- calcite-type NiCO3: HSEsol heat of formation -1.57 eV atom⁻¹ [lab value: formation enthalpy = -664 kJ/mol (298 K)]
- fluorite CdF2 [Fm-3m]: r²SCAN+rVV10 (remark: without LO-TO splitting) ω_max(Γ) 320 cm⁻¹ [lab value: highest zone-centre phonon = 315 cm⁻¹ (300 K, Raman scattering)]
- C15 Rh2Ho: PBE unit-cell edge length a 7.520 Å [lab value: a = 7.425 Å (diffraction)]
- antifluorite K2O [Fm-3m]: B3LYP calculated minimum vertical gap between the valence and conduction bands 3.83 eV
- Ti3Na2O7 [P21/m]: r²SCANh (remark: the highest polar mode's) TO phonon frequency at Γ 930 cm⁻¹
- Mn2BaAs2 [I4/mmm]: revTPSS heat of formation -0.72 eV atom⁻¹
- GdNO5H2 [P21]: B3LYP heat of formation -1.53 eV atom⁻¹
- antifluorite K2S: revTPSS mean atomic volume 34.5 Å^3/atom [lab value: volume = 33.65 Å³/atom (diffraction)]
- Co2SiO4 [Pnma]: vdW-DF3-opt2 heat of formation -1.64 eV atom⁻¹ [lab value: formation enthalpy = -1398.7 kJ/mol, or -2.0709 eV/atom (orthorhombic, 298 K)]
- Cd4As2I3 [Pa-3]: PBE0 calculated VBM–CBM gap 2.71 eV
- tistarite (Ti2O3): PBE+D3 isotropic shear modulus 88.0 GPa, isotropic Young's modulus 234 GPa, aggregate Poisson's ratio 0.327, elastic modulus C11 343 GPa, elastic modulus C12 170 GPa, elastic modulus C13 169 GPa [lab value: shear modulus = 93.92 GPa (α-Al2O3 type, 300 K, Hill average of single-crystal constants, ultrasonic pulse), Poisson's ratio = 0.303 (α-Al2O3 type, 300 K, Hill average of single-crystal constants, ultrasonic pulse)]
- thenardite (Na2SO4) [Fddd]: HSE06 heat of formation -1.88 eV atom⁻¹ [lab value: formation enthalpy = -1387.1 kJ/mol (298.15 K)]